DFT results

We ran PET-OMAD-S (machine-learned potential) on Sn3Ge3SeS3Te2 (Cm) and found that its volume is 24.5 Å³/atom.
We ran r²SCAN+rVV10 on SiGe3 (R3m) (-3% biaxial strain in the (0001) plane) and found that its volume is 20.8 Å³/atom.
When orthorhombic Li$_3$Zr$_3$Pd$_2$PtGa$_3$ (Imm2, no. 44) is calculated with PBEsol, the volume is 15.4 Å³/atom.
We ran PBEsol on tetragonal InAl$_4$As$_4$Sb (I-4m2, no. 119) and found that its volume is 25.0 Å³/atom.
We ran r2SCAN on L21 ZrRu$_2$Sn (biaxially strained by +1% in the (001) plane) and found that its volume is 16.9 Å³/atom.
When orthorhombic NbPd$_3$ (Fmmm, no. 69) is calculated with HSEsol, the volume is 14.7 Å³/atom. In the lab, NbPd3 (I4/mmm) shows a volume of 14.90 Å³/atom (diffraction).
When CuSc2InN (P4/mmm) is calculated with N12, the volume is 15.7 Å³/atom.
When MoB3 (R-3m) is calculated with BLYP, the volume is 9.5 Å³/atom.